Calculated properties

HfP4Zr3 (Pm-3m, no. 221) / HSE06 / bulk modulus 148 GPa
Sc6BiSbPS3 (C2) / PET-OMAD-S (machine-learned potential) / bulk modulus 86 GPa
K2S3SeTa2 (P3m1, no. 156) / PBEsol / bulk modulus 77 GPa
bromellite (beryllium oxide) / PBEsol / bulk modulus 217 GPa [lab value: bulk modulus = 224.4 GPa]
AsCd4I2Sb (I-4, no. 82) / PBEsol / bulk modulus 31 GPa
AgBr3Mg (R-3, no. 148) / PET-MAD-S 1.6 (machine-learned potential) / bulk modulus 16 GPa
SnSbSe3 (R-3) / rVV10 / bulk modulus 31 GPa
IrScSn (F-43m, no. 216) / PBEsol / bulk modulus 128 GPa
B6HfSc2 (P6/mmm, no. 191) / PBEsol / bulk modulus 221 GPa
HfOS2Zn (Cc, no. 9) / MACE-MPA-0 (machine-learned potential) / bulk modulus 99 GPa
Ag4S3Se5Si2Zn2 (P1, no. 1) / r2SCAN / bulk modulus 59 GPa
Cs2H6IrK (Fm-3m, no. 225) / MACE-MPA-0 (machine-learned potential) / bulk modulus 26 GPa